Simulation summary

- NbV5 in #12: GGA-PBEsol volume per atom 13.7 Å^3/atom
- CsSrGaCl6 in #149: MACE-MPA-0+D3(BJ) (machine-learned potential) volume per atom 34.7 Å^3/atom
- Hf4Ge4Se3S in I4mm: r²SCAN volume per atom 18.5 Å^3/atom
- BaGeTe2 in #166: r²SCAN volume per atom 35.1 Å^3/atom
- Sc5GaN6 in #10: r2SCAN0 volume per atom 10.9 Å^3/atom
- ZrHfSn in #129: PET-MAD-S 1.6 (machine-learned potential) volume per atom 22.8 Å^3/atom
- LaYGaSi in #216: HSE12 volume per atom 24.1 Å^3/atom
- ordered Mg0.75Zn0.25O in #65, under 2 GPa: rigid-ion Morse (force field) volume per atom 9.3 Å^3/atom
- Cs2Sr2PBi in #99, +1.5% isotropic strain within the (100) plane: mBEEF volume per atom 46.3 Å^3/atom
- Ta2AlC MAX phase: HISS volume per atom 14.1 Å^3/atom
- zinc blende boron phosphide, uniaxial strain ∥ [110]: -1%: GGA-PBEsol volume per atom 11.5 Å^3/atom; vs expt.: unstrained BP (F-43m): volume = 11.68 Å³/atom (diffraction)
- BaIrNiAg in #160: r²SCAN volume per atom 22.5 Å^3/atom
- ordered YSi0.5Ge0.5 in #38: HSE volume per atom 22.1 Å^3/atom
- Pb2Se3S in Fmm2: TPSS volume per atom 26.2 Å^3/atom
- ordered Zn0.25Cd0.75S0.25Se0.5Te0.25 in #8: r²SCAN volume per atom 27.7 Å^3/atom
- LaZnSi in #194: GGA-PBEsol volume per atom 21.7 Å^3/atom